First-principles data

According to PBEsol, Mg₅S₄Te in I4̄m2 has an E_form of -1.27 eV per atom.
At the PBE level, In₃AsSb₂ in Cmc2₁ shows a cell volume per atom of 27.9 Å³ per atom.
At the HSE06 level, Pb substituting for In (next to 4 As) in In3PAs2 in I-4m2 (under -1.5% of biaxial strain in the (001) plane, 16.7% Pb) (remark: doubtful) shows a total spin moment per cell of 0.000 Bohr magnetons and a maximum site-projected spin moment of 0.000 Bohr magnetons.
At the PET-MAD-S 1.6 (machine-learned potential) level, NbWTi₂O₈ in Cm (remark: doubtful: the cell and its end members may not have kept one structure) shows a mixing energy relative to WTiO₄ and NbTiO₄ in the Cm structure of -12.91 meV per atom.
At the r2SCAN+D3(BJ) level, a 2D sheet of Pt₂SSe₃ in P2/m (2-layer) shows a cleavage energy of 0.44 J m-2.
According to PBEsol, thallium hexachlorostannate (Tl₂SnCl₆) in I4/mmm (remark: doubtful) has a hole eff. mass (directional harmonic avg.) of 1.454 m₀.
According to EAM (force field), Pd₅Pt₃ in I4/mmm has a bulk modulus B0 of 256 GPa.
At the PBE+D3(BJ) level, As incorporated on the Te sublattice (site 1 of 2) in Pt₃Se₄Te₂ in P3m1 (1 out of 8) shows a mean density of states in a window of roughly ±0.4 eV centred on EF of 0.294 states/eV per atom.
At the PBE level, gallium antimonide-I(110) surface (4.4 Å slab) shows a surface energy of 0.36 J m-2.
According to PBEsol, In incorporated on the Si sublattice in wurtzite silicon carbide (1-in-18 doping, with -0.75% equibiaxial strain parallel to (0001)) has a lattice constant a of 3.052 Å, a unit-cell edge length c of 5.143 Å, an average distance from the dopant site to its 4 nearest neighbors of 2.116 Å and a relative change in mean atomic volume of 1.421 %.
At the HSE06@PBE level, the (001) surface of rock-salt RbF in Fm-3m (14.4 Å film) shows a calculated band gap of 6.82 eV. As measured, bulk RbF (Fm-3m) has a band gap of 10.3 eV.
At the RPBE level, TiWCr₂C₂(110) surface in P4mm (8.5 Å slab) (remark: doubtful) shows a work function of 4.36 eV.
At the PET-OMat-S+D3(BJ) (machine-learned potential) level, InGa₂Al₂N₅ in Cm shows a cell volume per atom of 11.8 Å³ per atom.
At the PBE level, Fe₃Mo in Fm3̄m shows a density ρ of 8.733 g/cm3, an average nearest-neighbor distance of 2.534 Å, a lattice constant a of 5.852 Å, an average distance from Mo to its 8 nearest neighbors of 2.534 Å and an average distance from Fe to its 8 nearest neighbors of 2.534 Å.
At the LDA level, a (112̄0) slab of bismuth antimonide (BiSb) in R3m (11.2 Å slab) shows an electron affinity (EA) of 4.54 eV.
At the PET-OMat-S (machine-learned potential) level, Ag2As2S3Te3 in Cm shows a cell volume per atom of 27.5 Å³ per atom.
At the HSE06@PBE level, NaSi₂N₃(110) surface in Cmc2₁ (14.3 Å slab) shows an electron affinity (EA) of 1.01 eV.
According to PBEsol, CdZnSSe(112̄0) surface in P3m1 (4.0 Å slab) has an average nearest-neighbor distance of 2.328 Å, a z_max − z_min of the slab's atomic positions of 2.417 Å and a smallest interatomic separation of 2.252 Å.
At the PBE level, TiHfCN(110) surface in P4/mmm (6.8 Å slab) shows a mean density of states in a window of roughly ±0.2 eV centred on EF of 0.291 states/eV per atom.
At the r2SCAN+SOC level, neutral Au on the Th site in ThAu in Cmcm (24-site supercell) shows a mean density of states in a window of roughly ±0.4 eV centred on EF of 0.868 states/eV per atom.
According to PBEsol, Zr₂PtCu in P4/mmm has a mean density of states in a window of roughly ±0.2 eV centred on EF of 0.894 states/eV per atom and a mean carrier speed at the Fermi energy of 3.759 10⁵ m/s.
According to PBE, hexagonal molybdenum phosphide has a lattice constant a of 3.244 Å, a unit-cell edge length c of 3.194 Å, a density ρ of 7.240 g/cm3, an average nearest-neighbor distance of 2.461 Å and a smallest interatomic separation of 2.461 Å. Experiment gives MoP (P-6m2) a = 3.223, c = 3.191 Å (WC type) and a density of 7.2 g/cm³ (X-ray).
At the PBEsol level, Zr incorporated on the Nb sublattice (site 3 of 4) in Nb₄AsP₃ in Pmm2 (biaxial ε∥ = -2% on (001) ≡ {001}_tet, 12.5% Zr) shows a lattice constant a of 3.271 Å, a b lattice parameter of 3.290 Å, a unit-cell edge length c of 11.81 Å, an average distance from the dopant site to its 6 nearest neighbors of 2.582 Å and a relative change in mean atomic volume of 1.696 %.
According to PBEsol, PtNi₃Al₄(110) surface in P4/mmm (10.2 Å slab) has a mean density of states in a window of roughly ±0.2 eV centred on EF of 0.428 states/eV per atom.